Simulation summary

Task: estimate the DFT (r2SCAN) result for Pt3Ge2 [Cmcm].
Answer: calculated VBM–CBM gap 0.00 eV

Q: What does r2SCAN+rVV10 give for cubic Cr2MgSe4 [Fd-3m]?
A: The calculated VBM–CBM gap is 1.18 eV.

Task: estimate the hybrid DFT (HSE06) result for LiBeSb [P63mc].
Answer: calculated VBM–CBM gap 1.34 eV

Task: estimate the hybrid DFT (HSE06) result for zinc-blende germanium carbide.
Answer: calculated VBM–CBM gap 2.39 eV

Task: estimate the DFT (r2SCAN) result for Nb2NiP [P21/m].
Answer: calculated VBM–CBM gap 0.00 eV

Task: estimate the evGW0 result for monoclinic Mg2TeO5 [C2/c].
Answer: calculated VBM–CBM gap 5.87 eV

Q: What does hybrid DFT (HSE06) give for orthorhombic NaGe2N3 [Cmc2_1]?
A: The calculated VBM–CBM gap is 4.01 eV.

Task: estimate the DFT (r2SCAN) result for tetragonal Sn2GaNb5 [I4/mcm].
Answer: calculated VBM–CBM gap 0.00 eV
As measured, it has a band gap of 0 eV (a metal, no gap).